Calculated properties

When Hf1 Ru3 Zr2(10-10) surface (space group P-3m1) (7.9 Å thick film) is calculated with DFT-HSE06, the calculated bandgap energy is 0.00 eV.

When Mg2MnI6 (space group P-31m) is calculated with LAK, the conduction-band effective mass is 1.26 m_0.

When Bi1 Sb1 (space group R3m) is calculated with DFT (LDA) (remark: doubtful: it includes the strain energy of another functional's geometry), the mixing enthalpy (reference states: Bi and Sb, both in space group R-3m) is 0.397 meV/atom.

When Mg2 Ni1 Rh1 Sb2(010) surface (space group Ibam) (12.4 Å thick film) is calculated with DFT-HSE06, the density of states within about 0.2 eV of the Fermi energy is 0.401 states/eV per atom.

When a gold-for-zinc substitution (Au_Zn) in Ag1 In1 Pd1 Zn1 (space group F-43m) (1 out of 8) is calculated with DFT-r2SCAN (remark: doubtful), the substitutional energy is -0.07 eV.

We ran DFT-PBEsol on a rhodium-for-copper substitution (Rh_Cu) in chalcopyrite CuBS2 (1 out of 8) and found that its calculated largest energy gap near the Fermi level is 0.766 eV and its calculated HOMO-LUMO energy gap ΔEHL is 0.117 eV. In experiments on undoped CuBS2 (I-42d), the band gap is 3.61 eV (powder, UV-Vis diffuse reflectance).

We ran OFR2 on S8 Zr5 (space group C2/m) and found that its density of states within about 0.4 eV of the Fermi energy is 0.430 states/eV per atom.

We ran PET-OMat-S (machine-learned potential) on Sb substituting for Zn in orthorhombic ZnSiN2 (space group Pna21) (1 in 8) and found that its substitutional energy is 4.48 eV.

We ran DFT-PBEsol on In2 Sc3 Te6(110) surface (space group C2/m) (11.9 Å thick film) (remark: doubtful: the gap is so narrow that the bands may be crossed or inverted) and found that its calculated bandgap energy is 0.03 eV.

We ran DFT-r2SCAN on a neutral Sc vacancy (14-fold site) in Sc3RuPt2 (space group P4/mmm) (24-atom cell) and found that its average outward relaxation of the first-neighbor shell around the defect is -0.020 Å and its largest displacement of a host atom is 0.253 Å.

We ran DFT-r2SCAN on weberite-type Na2NiGaF7 (remark: not the ground state) and found that its lattice parameter a is 7.117 Å, its b is 10.18 Å and its unit-cell edge length c is 7.406 Å. When Na2NiGaF7 (Imma) is measured, a = 7.181, b = 10.243, c = 7.426 Å (powder, on the paper's own axes).

We ran MACE-MPA-0 (machine-learned potential) on a silver-for-platinum substitution (Ag_Pt) (site 1 of 2) in Al16 Pt7 Ti6 (space group Fm-3m) (1 out of 7) and found that its substitutional energy is 3.30 eV.

When Be1 Mn1 Se2 (space group P-4m2) is calculated with DFT-HSE06, the calculated bandgap energy is 1.99 eV.

We ran DFT-HSE06 on a germanium-for-oxygen substitution (Ge_O) in Ag3 N1 O3 Se1 (space group R3c) (1 out of 12) (remark: doubtful: it includes the strain energy of another functional's geometry) and found that its substitutional energy is 1.68 eV.

We ran DFT-PBEsol on Pd1 Pt1(11-20) surface (space group P-6m2) (12.2 Å thick film) and found that its surface energy is 2.10 J/m².

We ran r²SCAN+D3(BJ) on a niobium-for-hafnium substitution (Nb_Hf) in Hf1 Te3 (space group P21/m) (1 out of 8) and found that its density of states within about 0.4 eV of the Fermi energy is 0.277 states/eV per atom.

We ran DFT-PBEsol on the neutral carbon interstitial (C_i) in Cu6 Pt1 (space group I4/mmm) (cell size N_atoms = 35) and found that its density of states within about 0.4 eV of the Fermi energy is 0.304 states/eV per atom.

We ran rVV10 on the neutral cobalt vacancy (V_Co) in Br1 Co1 Te1 (space group Cm) (cell size N_atoms = 36) (remark: doubtful: it relaxed to a cell whose proportions differ from the given one's by over 8%) and found that its calculated HOMO-LUMO energy gap ΔEHL is 0.106 eV.

When N3 Y1 Zr2(10-10) surface (space group P-3m1) (14.2 Å thick film) is calculated with PET-MAD-S 1.6 (machine-learned potential), the surface energy is 2.77 J/m².

When the neutral oxygen vacancy (V_O) (next to 2 Cr and 2 Fe) in Cr3 Fe2 Mg1 O8 (space group R3m) (28-atom host supercell, chemical potentials taken from the elemental phases) is calculated with DFT-r2SCAN (remark: doubtful: the reference from which the result counts may be unsound), the E_f is 5.03 eV.

When In3 La3 Rh2(010) surface (space group C2/m) (4.8 Å thick film) is calculated with DFT-r2SCAN, the mean NN distance is 2.643 Å, the geometric slab thickness excluding atomic radii is 3.030 Å and the minimum interatomic distance is 2.399 Å.

We ran DFT-HSE06 on WSi7GeC7 (space group Cm) (middle pair) and found that its density of states within about 0.4 eV of the Fermi energy is 0.149 states/eV per atom.

We ran DFT-HSE06 on a cadmium-for-tin substitution (Cd_Sn) (next to 4 In, 6 Mg and 2 Sn) in In2 Mg3 Sn3 (space group P-1) (1 out of 12) (remark: doubtful: the cells may differ in a second way, such as a distortion that only some of them made, so their differences needn't come from the stated change) and found that its substitutional energy is -0.08 eV.

We ran HSE03 on an atomically thin sheet of Ag1 C2 F6 O6 S2 (space group P-1) (2L) and found that its calculated bandgap energy is 0.00 eV.

We ran DFT-HSE06 on In2 La3 Mg3 Pd1 (space group P-62m) and found that its density of states within about 0.2 eV of the Fermi energy is 0.689 states/eV per atom.

We ran AM05 on MoSi2-type Ti2Pd(101) surface (11.8 Å thick film) (remark: doubtful: it includes the strain energy of another functional's geometry) and found that its surface energy is 2.38 J/m².

When a silicon-for-germanium substitution (Si_Ge) in monoclinic In2Ge2O7 (dopant: Si, 25%) is calculated with DSH, the calculated largest energy gap near the Fermi level is 5.593 eV and the calculated HOMO-LUMO energy gap ΔEHL is 5.593 eV. When undoped In2Ge2O7 (C2/m) is measured, the band gap is 4.43 eV.

When Au substituting for Co (site 1 of 2) in MgCo6Zn6 (space group C2/m) (1 in 12) is calculated with DFT-PBEsol, the density of states within about 0.4 eV of the Fermi energy is 0.791 states/eV per atom, the degree of spin polarisation around EF is -52.75 %, the total magnetic moment per cell is 13.62 Bohr magnetons and the maximum atom-resolved spin moment is 1.452 Bohr magnetons.

We ran TASK on Cd2 Pb1 S1 Te2(11-20) surface (space group P3m1) (7.0 Å thick film) and found that its EA is 2.66 eV.

We ran Stillinger-Weber (force field) on Cd1 Hg1 Se3 Te1 Zn2 (space group Cm) and found that its aggregate shear-wave velocity VS is 2.057 km/s and its ΘD (elastic) is 229.1 K.

We ran vdW-DF3-opt2 on a neutral niobium-on-molybdenum antisite defect (Nb_Mo) (site 1 of 6) in Mo14 Nb1 Ti1 (space group Cmmm) (cell size N_atoms = 32) and found that its density of states within about 0.4 eV of the Fermi energy is 0.574 states/eV per atom.

We ran DFT-r2SCAN on Au1 Cu1 Pt1 Ti1(100) surface (space group I-4m2) (9.7 Å thick film) and found that its work function Φ is 4.97 eV.